PET-OMat-S (machine-learned potential) run on Sn3C2Ge (space group P3m1) finished: bulk modulus = 74 GPa
rigid-ion Morse (force field) run on Sc2ZnO4 spinel finished: bulk modulus = 168 GPa
MACE-MPA-0 (machine-learned potential) run on Zn3O2Te (space group Imm2) finished: bulk modulus = 80 GPa
PET-OMAD-S (machine-learned potential) run on AlSc2Y3N6 (space group P3m1) finished: bulk modulus = 184 GPa
PBE run on Ge3Si2C (space group I-4m2) finished: bulk modulus = 90 GPa
PBEsol run on Mo5W3N8 (space group C2/m) finished: bulk modulus = 393 GPa
MACE-MPA-0 (machine-learned potential) run on TiAlO3 (space group R3c) finished: bulk modulus = 197 GPa
PET-OMat-S+D3(BJ) (machine-learned potential) run on GaIn2Sc2N5 (space group R3m) finished: bulk modulus = 188 GPa
PBEsol run on TiTaCu2 (space group Pmmm) finished: bulk modulus = 166 GPa
GFN1-xTB (tight binding) run on NiSi (space group P63/mmc), NiAs-type input structure finished: bulk modulus = 90 GPa [measured: NiSi (Pnma): bulk modulus = 165 GPa (powder, 300 K, synchrotron X-ray diffraction in a diamond anvil cell)]
PBE run on TiN finished: bulk modulus = 278 GPa [measured: bulk modulus = 318 GPa (rock-salt)]
PBE+D3(BJ) run on CuAu-I-type Ga2AsSb finished: bulk modulus = 57 GPa
PET-OMat-S (machine-learned potential) run on Cd3AgCu3Co (space group P4mm) (remark: not the ground state) finished: bulk modulus = 92 GPa
PBE run on PbNbO3 (space group Pm-3m) finished: bulk modulus = 178 GPa
PET-OMAD-S (machine-learned potential) run on Ti2VC2N (space group P-3m1) finished: bulk modulus = 276 GPa
PET-OMat-S (machine-learned potential) run on fluorite-type Sn2Pt finished: bulk modulus = 92 GPa